Simulation summary

crystal	symmetry	system	functional	remark	result	expt.
Li4Nb4S7O	Cm	-	DFT (PBEsol)	-	volume per atom 14.7 Å3/atom	-
Ta2Ru5As	Pbam	Nb atom occupying a Ta lattice site, 1 in 8	r²SCAN+SOC	doubtful: it includes the strain energy of another functional's geometry	substitution energy 0.20 eV	-
lithium hafnium chloride (Li2HfCl6)	R-3	-	vdW-DF2	-	calculated band-gap energy 4.21 eV	-
InGaP2	P3m1	neutral P vacancy (next to 3 Ga and 1 In), 36-atom cell, from the pure elements	DFT-LDA	doubtful: it includes the strain energy of another functional's geometry	defect formation enthalpy ΔHf 2.99 eV	-
Y4N2BrCl5	Cm	-	HSE06 hybrid DFT	-	calculated band-gap energy 3.14 eV	-
Ta3NbSe3S3	Pm	-	r2SCAN meta-GGA	-	volume per atom 19.3 Å3/atom	-
Cs3KS2	P-4m2	-	BEEF-vdW	-	volume per atom 45.0 Å3/atom	-
(100)-oriented Ag2CdGeS4 surface	I-42m	11.2 Å film	HSE12	-	valence band maximum below the vacuum level 7.08 eV	-
Co5Ni7B4	P1	-	r2SCAN meta-GGA	doubtful: the cells may differ in a second way, such as a distortion that only some of them made, so their differences needn't come from the stated change	enthalpy of formation -0.14 eV/atom	-
RhRu3Ni2	Pm	-	r2SCAN meta-GGA	doubtful: a missing or small moment may come from starting with too little spin, or none	average DOS within approximately ±0.4 eV of the Fermi level 1.267 states/eV per atom	-
TiF	-	Cl substituting for F in a sheet, 1 in 18	r2SCAN meta-GGA	-	lattice constant a 2.962 Å; out-of-plane distance between the outermost atoms 5.176 Å; mean dopant-site bond length (CN = 3) 2.491 Å; ΔA_atom/A_atom 0.661 %	-
(10-10)-oriented FeCo3Pd2 surface	P-3m1	4.5 Å film	PBEsol+DMFT	-	largest screened d-shell local moment in the paramagnetic phase 2.604 μ_B; max. instantaneous d moment 2.819 μ_B	-
InGa3P2As2	R3m	neutral As on the P site (site 3 of 4), 48-atom cell, from the pure elements	MACE-MPA-0+D3(BJ) (machine-learned potential)	-	defect formation enthalpy ΔHf 0.06 eV	-
(010)-oriented Fe3CoNi6 surface	P2_1/m	4.0 Å film	r2SCAN meta-GGA	-	vacuum work function 4.94 eV	-
Ga2GeSe	I-42d	-	M06-SX	-	electron effective mass m* 0.07 mₑ	-
Nb2MoGa2	P4/mbm	-	HISS	-	average DOS within approximately ±0.2 eV of the Fermi level 0.231 states/eV per atom	-
TiNi2Cu	Pmmn	-	HSE06 hybrid DFT	doubtful: it includes the strain energy of another functional's geometry	enthalpy of formation -0.28 eV/atom	-
V3CrMn	Cmcm	-	PET-OMat-S (machine-learned potential)	-	Hill shear modulus 73.78 GPa; Hill Young's modulus EH 198.5 GPa; Poisson's ratio from the Hill-averaged bulk and shear moduli 0.345; polycrystalline longitudinal elastic wave velocity vl 6.684 km s⁻¹; polycrystalline transverse sound velocity 3.248 km s⁻¹; Debye temperature derived from elastic moduli 470.3 K	-
MnAu2Ag6	C2/m	-	DFT (PBEsol)	-	min. optical phonon freq. at Γ (imag. as negative) 75.01 cm^-1	-
CdI2-type zirconium ditelluride	-	Pb atom occupying a Zr lattice site, 25% Pb	DFT-LDA	-	average DOS within approximately ±0.4 eV of the Fermi level 0.535 states/eV per atom	-
NbWS2Se2	C2/m	-	rVV10	-	calculated band-gap energy 0.00 eV	-
(110)-oriented Hf4NO surface	P2_1/c	9.3 Å film	HISS	-	calculated band-gap energy 0.00 eV	-
(010)-oriented anticotunnite lithium oxide surface	-	6.2 Å film	HSE12s	-	calculated band-gap energy 3.94 eV	bulk Li2O (Fm-3m): band gap 8.0 eV
Hf4TiV2N7	R3m	-	DFT (PBEsol)	not the ground state; doubtful	average DOS within approximately ±0.4 eV of the Fermi level 0.487 states/eV per atom	-
InAlBP3	P3m1	As atom occupying a P lattice site (next to 1 B), 1 in 27	r²SCAN+SOC	-	substitution energy 0.51 eV	-
TbPtP	P-6m2	(11-20) surface, 4.1 Å film	PBEsol+SOC	-	average DOS within approximately ±0.2 eV of the Fermi level 2.706 states/eV per atom; largest local spin magnetic moment μ_spin 5.609 μ_B; largest single-atom μ_orb (magnitude) 1.750 μ_B	-
LaPd8In2	P-1	Ni substituting for Pd (site 4 of 4), 1 in 24	r2SCAN meta-GGA	-	average DOS within approximately ±0.4 eV of the Fermi level 0.426 states/eV per atom	-
ZrGe2N4	R3m	Al atom occupying a Ge lattice site (3-fold site), 1 in 8	DFT (PBEsol)	-	total spin moment per cell 0.979 μ_B; largest local spin magnetic moment μ_spin 0.069 μ_B	-
arsenopyrite-type cobalt diantimonide	-	-	optPBE-vdW	-	calculated band-gap energy 0.00 eV	band gap 0.17 eV (thermal gap)
Ga2SSe2	I4_1md	neutral S on the Se site, 50-atom cell	HSE06 hybrid DFT	-	calculated widest band gap in the vicinity of the Fermi level 2.858 eV; calculated HOMO-LUMO energy gap ΔEHL 2.858 eV	-
CaNi4Sn2	I4/mcm	Bi atom occupying a Sn lattice site, 1 in 8	rev-vdW-DF2	-	average DOS within approximately ±0.4 eV of the Fermi level 0.667 states/eV per atom	-
MoVS3Se	P1	Sb atom occupying a Mo lattice site (next to 4 S and 2 Se), 1 in 4	rVV10	-	substitution energy 4.13 eV	-